Simulation summary

crystal  space group  system  method  volume [Å³/atom]  measured
beta-zirconium monosilicide  Cmcm  uniaxial [010] strain of +2.4%  hybrid DFT (HSE06)  17.7  unstrained ZrSi (Cmcm): volume 17.49 Å³/atom (diffraction)
SnPb<sub>6</sub>S<sub>3</sub>Te<sub>4</sub>  Cm  -  r²SCAN0  32.1  -
IrCu<sub>3</sub>Al<sub>2</sub>  Cmmm  -  hybrid DFT (HSE06)  13.1  -
cubic cadmium telluride  -  uniaxial [001] strain of +2%  MS2  34.4  unstrained CdTe (F-43m): volume 34.01 Å³/atom (diffraction)
Ge<sub>4</sub>Sn<sub>2</sub>S<sub>4</sub>TeSe  Cm  under biaxial strain of -0.5% in the (001) plane  DFT-PBEsol  22.2  -
KGaTe<sub>2</sub>  I-42d  -  DFT (r2SCAN)  36.4  -
CS2  Pa-3  -  MACE-MPA-0+D3(BJ) (machine-learned potential)  27.5  -
cubic potassium tantalate  -  uniaxial [001] strain of -2.4%  vdW-DF-C09  12.5  unstrained KTaO3 (Pm-3m): volume 12.69 Å³/atom (298 K, diffraction)
Ag<sub>2</sub>SiTe<sub>3</sub>  C2/c  -  hybrid DFT (HSE06)  32.0  -
Hf<sub>3</sub>Ge<sub>3</sub>N<sub>8</sub>  R-3m  under biaxial strain of +3% in the (11-20) plane  OFR2  12.1  -
Sr<sub>2</sub>RuGa  R3m  at 1.5 GPa  OFR2  30.4  -
CrTiSi<sub>3</sub>C<sub>5</sub>  P3m1  -  hybrid DFT (HSE06)  11.1  -
Cs<sub>2</sub>AuCl  Cmcm  under biaxial strain of +2.4% in the (001) plane  DFT (r2SCAN)  43.3  -
WMoSi2C4  P3m1  +1% uniaxial strain along [0001]  HISS  11.3  -
Ti<sub>2</sub>WSi<sub>6</sub>  C222  -  DFT (r2SCAN)  13.7  -
AlBSb<sub>2</sub>  Pmn2<sub>1</sub>  -  DFT (LDA)  22.4  -
LaYIrPd  F-43m  -  DFT-PBEsol  21.4  -
AlSn2GeC3N  Pm  -  hybrid DFT (HSE06)  13.5  -
bismuth tantalate (BiTaO<sub>4</sub>)  P-1  -  DFT (r2SCAN)  13.6  BiTaO4 (Pnna): volume 13.72 Å³/atom (diffraction)
MgScNO  P4/mmm  at 10 GPa  PET-OMAD-S (machine-learned potential)  10.0  -
BaAu<sub>2</sub>  P6/mmm  -  MACE-MPA-0 (machine-learned potential)  29.6  volume 27.44 Å³/atom (diffraction)
TiWAlC  P-3m1  -  hybrid DFT (HSE06)  13.3  -
CAS2 (CaAl<sub>2</sub>Si<sub>2</sub>O<sub>8</sub>)  P-3  -  rigid-ion Morse (force field)  12.4  CaAl2Si2O8 (P-1): volume 12.85 Å³/atom (diffraction)
Sn<sub>3</sub>S<sub>3</sub>Se<sub>2</sub>Te  R3  -  SCAN+rVV10  25.8  -
Ge<sub>2</sub>Nb<sub>2</sub>O<sub>7</sub>  C2/m  -  optPBE-vdW  13.5  -
Ca6Sn2O  Fm-3m  -  DFT (r2SCAN)  26.5  -
In<sub>4</sub>BAs<sub>4</sub>Sb  R3m  -  PET-MAD-S 1.6 (machine-learned potential)  26.4  -
tetragonal AsLi2Se4Tl  I-42m, tetragonal  -  DFT (r2SCAN)  25.7  -
ordered In<sub>0.6</sub>Ga<sub>0.4</sub>P<sub>0.6</sub>As<sub>0.4</sub>  Imm2  under biaxial strain of +1% in the (001) plane  MACE-MPA-0+D3(BJ) (machine-learned potential)  24.9  -
cadmium orthogermanate (Cd<sub>2</sub>GeO<sub>4</sub>)  I-42m  -  DFT (r2SCAN)  16.2  Cd2GeO4 (Pnma): volume 13.54 Å³/atom (diffraction)
Sr<sub>2</sub>Al<sub>3</sub>Ge  Pmm2  -  DFT-PBEsol  26.1  -
Ta2TiC3  I4/mmm  -  DFT-PBEsol  10.7  -